Pd2B (Pnnm)
functional: r²SCAN
volume: 12.7 Å^3/atom
experimental value: volume 12.47 Å³/atom (diffraction)

FeAlSi (I4mm, no. 107)
functional: r²SCAN
volume: 12.1 Å^3/atom

Hf3NiC (Cmcm)
functional: r²SCAN
volume: 16.0 Å^3/atom

TiMnFe4 (P3m1, no. 156)
functional: r²SCAN
volume: 12.8 Å^3/atom

Mg3ZnTe4 (P-43m)
functional: r²SCAN
volume: 32.5 Å^3/atom

Hf3Rh2C2 (I4/mmm, no. 139)
functional: r²SCAN
volume: 14.2 Å^3/atom

scandium tellurate (Sc2TeO6) (P321, no. 150)
functional: r²SCAN
volume: 11.8 Å^3/atom

ScZrN2 (P4/mmm, no. 123)
functional: r²SCAN
volume: 11.7 Å^3/atom

α-zinc molybdate
functional: r²SCAN
volume: 14.4 Å^3/atom
experimental value: volume 14.27 Å³/atom (diffraction)

Cd4SeS3 (Pmn21)
functional: r²SCAN
volume: 26.2 Å^3/atom

Zr6NiGa2 (P-62m, no. 189)
functional: r²SCAN
volume: 19.9 Å^3/atom

Zr2B (R-3m)
functional: r²SCAN
volume: 17.0 Å^3/atom

Ti5Zn2C3 (R-3m, no. 166)
functional: r²SCAN
volume: 13.0 Å^3/atom

ε-Ti2N (P42/mnm)
functional: r²SCAN
volume: 12.3 Å^3/atom
experimental value: volume 12.37 Å³/atom (diffraction)

Sc2FeSi2 (C2/m, no. 12)
functional: r²SCAN
volume: 16.5 Å^3/atom

ε-Hf3N2
functional: r²SCAN
volume: 13.8 Å^3/atom

GaGeSe (R-3m, no. 166)
functional: r2SCAN+rVV10
volume: 24.1 Å^3/atom

Sr2PdO3 (Immm)
functional: r²SCAN
volume: 15.1 Å^3/atom
experimental value: volume 15.10 Å³/atom (diffraction)

Nd2ScSi2 (P4/mbm)
functional: r²SCAN
volume: 24.2 Å^3/atom

kagome Fe3Sn2
functional: r²SCAN
volume: 16.4 Å^3/atom

Ti5O (C2/c, no. 15)
functional: r²SCAN
volume: 14.9 Å^3/atom

NiCuAl (P3m1, no. 156)
functional: r²SCAN
volume: 11.7 Å^3/atom

V3GaC (Cmcm)
functional: r²SCAN
volume: 12.0 Å^3/atom

Ba2Zn3As2O2 (I4/mmm)
functional: r²SCAN
volume: 19.2 Å^3/atom